First-principles data

| Compound | Space group | System | Functional | Volume [Å³/atom] | measured |
|---|---|---|---|---|---|
| ZrLi₇O₆ | R3, #146 | - | PBEsol | 10 | - |
| Hf3ZrMoWN6 | R3 | +2.4% biaxial strain in the (0001) plane | r2SCAN | 12 | - |
| LaYAu2Bi4 | P4mm | -1% uniaxial strain along [100] | PET-OMat-S (machine-learned potential) | 28 | - |
| rock-salt CsBr | Fm-3m | -3% biaxial strain in the (001) plane | PBE+D4 | 46 | - |
| KAsSiO | R3m, #160 | - | PBEsol | 32 | - |
| W₃TaS₈ | Pmm2, #25 | +2% biaxial strain in the (010) plane | GFN1-xTB (tight binding) | 17 | - |
| MoW₃S₃Se₅ | Cm, #8 | +0.8% biaxial strain in the (100) plane | PET-OMAD-S+D3(BJ) (machine-learned potential) | 18 | - |
| monoclinic HfO₂ | P2₁/c, #14 | -1.2% biaxial strain in the (001) plane | r2SCAN | 11 | unstrained HfO2 (P21/c): volume = 11.53 Å³/atom (diffraction) |
| PbGeCSi | P3m1 | -3.6% biaxial strain in the (0001) plane | PET-OMAD-S (machine-learned potential) | 19 | - |
| chalcopyrite MgSiAs₂ | I4̄2d, #122 | - | PW91 | 24 | - |
| Sc₃YLa₂O₉ | P3m1, #156 | - | PBEsol | 13 | - |
| NbZrN₂ | P4/mmm, #123 | +2% uniaxial strain along [001] | PET-OMat-S (machine-learned potential) | 12 | - |